Computed values

γ-FeSi2, biaxially strained by +0.5% in the (111) plane / r2SCAN+rVV10 / atomic volume 12.7 A^3/atom [experimental value: unstrained FeSi2 (P4/mmm): volume = 12.47 Å³/atom (diffraction)]
Cd8S2Te3Se3 (space group P1, triclinic) / HISS / calculated bandgap 2.00 eV
Mg6Ga3Si2Ge (space group C2, monoclinic) / BEEF-vdW / atomic volume 19.9 A^3/atom
MnSiO3 (space group R-3, rhombohedral), biaxially strained by -0.8% in the (0001) plane / DFT-PBEsol / calculated bandgap 2.14 eV
TiZnSb (space group P4/nmm, tetragonal) / DFT-PBEsol / DOS near E_F (about ±0.2 eV) 0.960 states/eV per atom / G_H 31.04 GPa / Young's modulus (Voigt–Reuss–Hill average) 83.45 GPa / C11 128.0 GPa / C12 108.3 GPa / C13 60.88 GPa
Ge2In2STe4 (space group P-3m1), on the lattice of Sn2In2STe4 / rVV10 (remark: without LO-TO splitting) / highest Γ-point phonon frequency 165 cm-1
CoAl3 (space group P63/mmc, hexagonal) / PET-OMat-S (machine-learned potential) / heat of formation -0.40 eV per atom [experimental value: CoAl3 (phase not stated): formation enthalpy = -36.4 kcal/mol (298 K)]
Sn3S2Se4 (space group P-3m1, trigonal), biaxially strained by +1.5% in the (0001) plane / HSE06+D3 / wavenumber of the lowest-lying optical phonon at the Brillouin zone centre (negative if imaginary) 19.33 cm-1